Crystal  Symmetry  Case  Theory  Remark  Result  experiment
Cs2PbF6  P-3m1  -  PBE0  -  lowest Γ-point phonon frequency excluding acoustic modes (imaginary reported as negative) 46.60 cm^-1  -
RuAsSe  P21/c  with the lattice vectors of FeAsSe  DFT (PBEsol)  -  lowest Γ-point phonon frequency excluding acoustic modes (imaginary reported as negative) 119.4 cm^-1  -
germanium ditelluride  Pbcn  -  DFT (PBEsol)  -  volume 29 Å3/atom  -
W2AlC  P63/mmc  -2.25% biaxial strain in the (10-10) plane  optB88-vdW  -  volume 13 Å3/atom  -
Hf3MoCN3  Amm2  -  HISS+SOC  -  mean density of states in a window of roughly ±0.2 eV centred on E_F 0.168 states/eV per atom  -
ordered K0.5Na0.5AgC2N2  P2/m  under 4 GPa  DFT (PBEsol)  -  volume 15 Å3/atom  -
indium(II) sulfide  Pnnm  +0.5% (100) biaxial strain  DFT (PBEsol)  -  volume 23 Å3/atom  unstrained InS (Pnnm): volume 23.29 Å³/atom (diffraction)
Au2AgGa2  P-3m1  -  PET-OMat-S (machine-learned potential)  -  volume 19 Å3/atom  -
wurtzite MgSe  P63mc  +2% biaxial strain in the (0001) plane, other dimensions held  GW (G₀W₀@r2SCAN)  -  calculated band gap E_g 4.2 eV  unstrained MgSe (zinc blende, F-43m): band gap 4.05 eV (300 K)
Cu2VS4  P-42m  +1.6% (001) biaxial strain  HSE06+D3(BJ)  without LO-TO splitting  ω_max(Γ) 478 cm^-1  -
MnAu2  I4/mmm  -  BLYP  doubtful  avg. Fermi velocity v_F 7.252 10⁵ m/s  -
AlB2P2As  I-4m2  -  evGW0@r2SCAN  -  calculated minimum direct energy gap 1.676 eV  -